Calculated properties

Q: What does GGA-PBE give for TaSbNbVO10 (Pm, monoclinic) (remark: doubtful)?
A: The effective mass of electrons is 1.43 m0.

Q: What does r2SCAN+D3(BJ)-ATM give for Hf2ZrSe6 (C2/m)?
A: The calculated E_g is 0.48 eV.

Q: What does GGA-PBEsol give for a (100) slab of NbMo2 (Fmmm, orthorhombic) (7.9-Å-thick slab)?
A: The density of states within about 0.2 eV of the Fermi energy is 1.034 states/eV per atom.

Measurements on SnS2 (P-3m1) find an ionisation energy of 6.44 eV (single crystal, 300 K, slight surface contamination, possible band bending, XPS).
Q: What does r2SCAN+D3(BJ) give for a freestanding sheet of 2H-SnS2 (3-layer)?
A: The E_vac − E_VBM is 6.98 eV.

Task: estimate the GGA-PBEsol result for a (110) slab of Hf3TiC4 (P4/mmm, tetragonal) (6.8-Å-thick slab).
Answer: density of states within about 0.2 eV of the Fermi energy 0.189 states/eV per atom

Task: estimate the GGA-PBEsol result for a (010) slab of In2AlN3 (Imm2, orthorhombic) (5.1-Å-thick slab).
Answer: calculated direct band gap 0.617 eV

In experiments on Li (Im-3m), the work function is 2.93 eV.
Task: estimate the r²SCAN result for the (110) surface of Li (Im-3m) (9.7 Å film).
Answer: work function Φ 3.26 eV

Q: What does GGA-PBEsol give for neutral Va_Al in IrRhAl2 (P4/mmm, tetragonal) (32-atom cell, μ_i = μ_i(pure element))?
A: The ΔE_f is 2.36 eV.

Q: What does PET-OMat-S (machine-learned potential) give for neutral Cr_Fe in L21 CrFe2Al (32-atom cell, μ_i = μ_i(pure element))?
A: The ΔE_f is 0.21 eV.

Task: estimate the RPBE result for hexagonal ReB2 (P63/mmc).
Answer: density of states within about 0.2 eV of the Fermi energy 0.214 states/eV per atom

Q: What does GGA-PBE give for Hg substituting for Li (2-fold site) in Li3As (P6/mmm) (1 in 24)?
A: The calculated HOMO-LUMO gap is 0.000 eV.

Task: estimate the LDA result for Al3InGa2P2Sb4 (C2, monoclinic).
Answer: atomic volume 25.9 Å3/atom

Q: What does GGA-PBE give for Ag_Pb (site 2 of 2) in Pb4CdSnTe6 (P-3m1, trigonal) (1 of 12 replaced)?
A: The energy of substitution is 1.20 eV.

Q: What does PET-OMAD-S+D3(BJ) (machine-learned potential) give for ZrMoTeO8 (P3m1) (remark: doubtful: the cell and its end members may not have kept one structure)?
A: The ZrMo2O8–ZrTe2O8 mixing energy (P-3m1 endmembers as reference) is -0.799 meV per atom.

Task: estimate the GGA-PBE result for neutral Va_Re in WReO6 (P4/mmm, tetragonal) (32-atom host supercell).
Answer: mean radial shift ⟨Δr⟩ of the defect's first neighbours (negative if inward) 0.061 angstrom and maximum atomic displacement in the host lattice 0.223 angstrom

Task: estimate the LDA result for MnFe (Pm-3m, cubic).
Answer: total magnetic moment per atom 1.44 μ_B/atom

Task: estimate the PBEsol0 result for Sc2TaNbO8 (P2, monoclinic) (remark: doubtful: it includes the strain energy of another functional's geometry).
Answer: ScNbO4–ScTaO4 mixing energy (P2/c endmembers as reference) -0.173 meV per atom

Task: estimate the SCAN result for a freestanding sheet of Al3GaTe4.
Answer: conduction band minimum below the vacuum level 3.48 eV

Q: What does r²SCAN give for a (001) slab of MoOSe (P213, cubic) (11.1-Å-thick slab) (remark: doubtful: the cells may differ in a second way, such as a distortion that only some of them made, so their differences needn't come from the stated change)?
A: The E_vac − E_VBM is 5.03 eV.

Task: estimate the LDA result for a (101) slab of L10 TiAl (4.6-Å-thick slab) (remark: doubtful: it includes the strain energy of another functional's geometry).
Answer: surface energy per unit area 2.00 J/m²

Q: What does GGA-PBE give for a (110) slab of chalcopyrite AgGaSe2 (8.6-Å-thick slab)?
A: The conduction band minimum below the vacuum level is 4.37 eV.

Task: estimate the GGA-PBEsol result for neutral Va_P (site 2 of 2) in In5P3As2 (Cm, monoclinic) (30-atom host supercell) (remark: doubtful).
Answer: total magnetization of the cell 0.443 Bohr magnetons and highest spin magnetic moment among all atomic sites 0.069 Bohr magnetons

Q: What does SevenNet-l3i5+D3(BJ) (machine-learned potential) give for In3Al2P2As3 (R3m, rhombohedral)?
A: The second-order elastic constant C44 is 25.92 GPa, the Voigt-Reuss-Hill Poisson ratio ν_VRH is 0.297, the Vickers hardness H_V from an empirical formula is 4.499 GPa, the longitudinal sound velocity v_l (polycrystalline) is 4.766 km s⁻¹, the polycrystalline shear wave velocity is 2.563 km s⁻¹ and the θ_D from the mean sound velocity is 291.0 K.

Q: What does r2SCAN+D3(BJ)-ATM give for neutral Va_Ag in cubic Ag2O (48-site supercell, μ_O at the O-rich limit)?
A: The ΔE_f is 0.79 eV.